Computed values

When platinous sulfide (PtS) (Fm3̄m) is calculated with SevenNet-l3i5 (machine-learned potential), the bulk elastic modulus is 131 GPa.
We ran vdW-DF3-opt2 on In-site Zn (site 2 of 3) in GaInN₂ (Pm) (1-in-6 replacement) and found that its calculated largest Eg near the Fermi energy is 0.261 eV and its calculated gap between the highest occupied and lowest unoccupied levels is 0.000 eV. Experiment gives In0.5Ga0.5N (alloy, wurtzite, P63mc) a band gap of 1.75 eV (film, 295 K, optical absorption).
When In-site Hg (site 2 of 3) in tetragonal diindium trisulfide (1-in-16 replacement) is calculated with r2SCAN meta-GGA, the substitution energy E_sub is 2.38 eV.
When a neutral Ge vacancy in SnGeSi6 (Pmm2) (32-atom cell, from the pure elements) is calculated with DFT (PBEsol), the defect formation energy is 3.28 eV.
When Sn₂Zn₂GeO₈ (C2/m) is calculated with MACE-MPA-0 (machine-learned potential), the V/N is 13.6 Å³/atom.
When SmScGe (I4/mmm) is calculated with DFT (PBEsol), the unit cell dimension a is 4.277 angstrom, the unit-cell edge length c is 15.77 angstrom, the crystal density is 6.169 g/cm^3, the nearest-neighbor distance averaged over all atoms is 2.964 angstrom and the smallest interatomic separation is 2.872 angstrom.
When SnAlO₃ (P3̄1m) is calculated with HISS, the calculated bandgap is 4.28 eV.
When Mn substituting for Al in Pt3Al (I4/mcm) (1 in 8) is calculated with HSE06 hybrid DFT (remark: doubtful), the substitution energy E_sub is 1.41 eV.